Simulation summary

Au2In2Sb (space group P-3m1) was studied in r²SCAN, where its volume equals 24.1 Å³/atom. tetragonal TiSnO4 (space group I-4m2, no. 119) (superlattice with 1/1 periodicity) was studied in r²SCAN, where its volume equals 12.7 Å³/atom. Within r²SCAN, tetragonal KBaSeBr (space group P4/mmm, no. 123) is found to have a volume of 36.2 Å³/atom. α-AgGaO2 (space group R-3m) was studied in MACE-MPA-0 (machine-learned potential), where its volume equals 12.6 Å³/atom. When AgGaO2 (Pna21) is measured, the volume is 13.59 Å³/atom (293 K, diffraction). trigonal Sc3LaAl8 (space group P3m1, no. 156) was studied in MACE-MPA-0 (machine-learned potential), where its volume equals 19.4 Å³/atom. BaC2 (space group C2/c) was studied in optB88-vdW, where its volume equals 23.0 Å³/atom. cubic ordered In0.25Al0.75Sb (space group P-43m, no. 215) was studied in BEEF-vdW, where its volume equals 32.0 Å³/atom. Within r2SCAN-L, Sc3Sb2 (space group R-3m) is found to have a volume of 25.7 Å³/atom.